Simulation summary

Within HSE06+D3(BJ), Sc at the Zr position in Zr2Sn2PtS10 [P-3m1, No. 164] (1 in every 6 substituted) is found to have a theoretical widest gap in the density of states around EF of 0.821 eV and a theoretical energy gap between occupied and unoccupied states of 0.000 eV. Within vdW-DF3-opt1, ramsdellite titanium dioxide is found to have a theoretical widest gap in the density of states around EF of 2.597 eV and a theoretical energy gap between occupied and unoccupied states of 2.597 eV. In the lab, TiO2 (phase not stated) shows a band gap of 3.1 eV (298 K). ordered In0.5Ga0.5S0.75Te0.25 [P3m1, No. 156] was studied in r2SCAN+D3(BJ), where its theoretical widest gap in the density of states around EF equals 0.742 eV and its theoretical energy gap between occupied and unoccupied states equals 0.742 eV. Within HSEsol, ZrV2O7 [Pa-3] is found to have a theoretical widest gap in the density of states around EF of 4.147 eV and a theoretical energy gap between occupied and unoccupied states of 4.147 eV. When ZrV2O7 (Pa-3) is measured, the optical gap is 2.05 eV (ceramic, 298 K, UV-vis absorption). Within PBEsol, S at the I position in gamma-copper(I) iodide [F-43m, No. 216] (1 in every 16 substituted) is found to have a theoretical widest gap in the density of states around EF of 1.240 eV and a theoretical energy gap between occupied and unoccupied states of 0.000 eV. In experiments on undoped CuI (F-43m), the band gap is 2.9 eV (298 K, direct). A neutral Te vacancy in ordered MgSe0.5Te0.5 [R3m, No. 160] (52-atom host supercell) was studied in HISS+SOC, where its theoretical widest gap in the density of states around EF equals 2.320 eV and its theoretical energy gap between occupied and unoccupied states equals 2.320 eV. Within RS-DDH, neutral In on the Sc site (site 1 of 4) in YSc4InN6 [P3m1, No. 156] (36-atom host supercell) is found to have a theoretical widest gap in the density of states around EF of 1.321 eV and a theoretical energy gap between occupied and unoccupied states of 1.321 eV. Neutral Se on the Bi site in Po2Bi2Se [R-3m, No. 166] (35-atom host supercell) was studied in r2SCAN+D3(BJ), where its theoretical widest gap in the density of states around EF equals 0.312 eV and its theoretical energy gap between occupied and unoccupied states equals 0.000 eV. Within HSE06, Mn at the Al position (site 2 of 3) in Ga5Al3N7P [Cm, No. 8] (1 in every 6 substituted) (remark: doubtful: the moment doesn't fit the electron count, so bands are partly filled on this k-mesh) is found to have a theoretical widest gap in the density of states around EF of 1.103 eV, a theoretical energy gap between occupied and unoccupied states of 0.000 eV, a total magnetic moment per cell of 5 Bohr magnetons and a largest local magnetic moment (spin contribution) of 4.403 Bohr magnetons. Within HSE06, Ga substituting for In in CuInBrI3 [P1] (1 in 5) is found to have a theoretical widest gap in the density of states around EF of 2.679 eV and a theoretical energy gap between occupied and unoccupied states of 2.679 eV. Ga5AlP2As4 [P3m1, No. 156] was studied in HISS, where its theoretical widest gap in the density of states around EF equals 1.853 eV and its theoretical energy gap between occupied and unoccupied states equals 1.853 eV. Within r2SCAN, P substituting for S (next to 5 Pb and 1 Sn) in Pb4SnS5 [C2/m] (1 in 15) is found to have a theoretical widest gap in the density of states around EF of 0.301 eV and a theoretical energy gap between occupied and unoccupied states of 0.000 eV. In the lab, undoped Pb0.8Sn0.2S (alloy, Pnma) shows a band gap of 1.22 eV (295 K, diffuse reflectance). kyanite (Al2SiO5) was studied in HLE16, where its theoretical widest gap in the density of states around EF equals 6.724 eV and its theoretical energy gap between occupied and unoccupied states equals 6.724 eV. Experiment gives it a band gap of 9.4 eV (kyanite, 300 K, normal-incidence specular reflectance). CdZn2Te3 [Cc, No. 9] was studied in HSE06, where its theoretical widest gap in the density of states around EF equals 1.923 eV and its theoretical energy gap between occupied and unoccupied states equals 1.923 eV. Pb substituting for Zr in SnZrS3 [Pnma] (1 in 8) was studied in r2SCAN0 (remark: doubtful), where its theoretical widest gap in the density of states around EF equals 1.436 eV and its theoretical energy gap between occupied and unoccupied states equals 1.436 eV. Measurements on undoped SnZrS3 (Pnma) find a band gap of 1.21 eV (powder, optical measurement). Within HSE06, Y4Al4O11 [Pm, No. 6] is found to have a theoretical widest gap in the density of states around EF of 2.975 eV and a theoretical energy gap between occupied and unoccupied states of 2.857 eV.